DFT results

Crystal, Symmetry, System, experiment, Method, Remark, Result
CrCsTe2, R3m, "neutral Cr_{Te} defect (site 1 of 2), supercell size: 28 atoms", -, PBEsol+DMFT, -, largest paramagnetic-state d-shell local moment at long times 4.640 Bohr magnetons; maximum equal-time d-shell moment 4.684 Bohr magnetons
BiCu2Sn, P-3m1, "(10-10) surface, film thickness 11.0 Å", -, PBEsol, -, WF 4.26 eV
WMoS2Se2, P3m1, -, "WMoS2Se2 (alloy, P63/mmc): optical gap = 1.74 eV (nanostructure, UV-Vis absorbance)", DD-r2SCANH, -, calculated largest gap near E_F 1.288 eV; calculated highest occupied to lowest unoccupied eigenvalue gap 1.288 eV
Au4Cu, I4/mmm, "neutral Au_{Cu} defect, supercell size: 25 atoms", -, vdW-DF3-opt1, doubtful, average DOS within approximately ±0.4 eV of the Fermi level 0.263 states/eV per atom
A15 PdTi3, -, -, -, BEEF-vdW, -, average DOS within approximately ±0.4 eV of the Fermi level 1.372 states/eV per atom
LuH2Br, -, "neutral Br vacancy in a sheet, 32-atom cell", -, HSE12, -, CBM depth below vacuum 3.14 eV
Cu3LiTe4Ti, P-43m, -, -, MS-B86bl, -, energy at which optical absorption first reaches 10 per micrometre 1.714 eV; 589 nm reflectivity 46.12 %; index of refraction n for 589 nm light 3.780; k at 589 nm 2.283; index of refraction n for 193 nm light 1.971; k at 193 nm 1.882
HfSTe, -, "Br_{S} defect in a sheet, x_Br = 12.5%", -, r2SCAN, -, "thickness between the outermost atoms 3.662 Å; doped-site bond distance d_avg, averaged over the 3 nearest neighbours 2.824 Å; relative change in area per atom -0.060 %"
beta-SbO2, C2/c, "(001) surface, 3.9 Å film", -, GAM, -, WF 6.06 eV
Ta2VW3, P4/mmm, "(110) surface, film thickness 4.5 Å", -, PBEsol, -, γ_surf 3.14 J m⁻²
Ti4MnAu3, P4/mmm, "neutral Ti-on-Au antisite (12-fold site), 32-atom cell", -, PBEsol, -, mean outward relaxation of the nearest neighbours around the defect -0.013 Å; largest displacement of a host atom 0.083 Å
Au2Te2Y7, Imm2, "Ag_{Au} defect, 1/6 substitution", -, HSE06, -, substitutional energy 1.44 eV